Compound	Symmetry	Case	Functional	Volume [Å³/atom]	measured
orthorhombic TiW	Amm2	-	r²SCAN	16	-
orthorhombic WCrB2	Amm2	-	HISS	9	-
YNiSb	F-43m	-2.4% biaxial strain in the (001) plane	LDA	19	unstrained YNiSb (F-43m): volume 20.96 Å³/atom (diffraction)
Sc2InAlN4	Pm	-	HSE06	13	-
tetragonal Zr2VIn	P4/mmm	-	PBEsol	20	-
rhombohedral BaTa2As2O11	R-3m	-2.4% biaxial strain in the (11-20) plane	r²SCAN	15	-
rhombohedral AuBiS2	R-3m	-0.75% biaxial strain in the (0001) plane	PBEsol	28	-
Mo	Im-3m	-	EAM (force field)	16	volume 15.59 Å³/atom (diffraction)
monoclinic Mg2RuInGa2	C2/m	-	OFR2	18	-
rhombohedral AlB4P3As2	R3m	at 3 GPa	revPBE0	14	-
Mg2CuIn	Cmmm	-	r²SCAN	19	-
rhombohedral Pb5C2Ge2Sn	R3m	-	r²SCAN	26	-
orthorhombic Sc3NiCu2	Cmmm	+1.5% biaxial strain in the (001) plane	HSE06	17	-
tetragonal NbVAu2	P4/mmm	-	vdW-DF-C09	16	-
monoclinic In3Se2S2	C2/m	-1.5% biaxial strain in the (001) plane	HSE06	24	-
tetragonal AgCu5	P4/mmm	+1.5% uniaxial strain along [110]	PET-OMAD-S (machine-learned potential)	12	-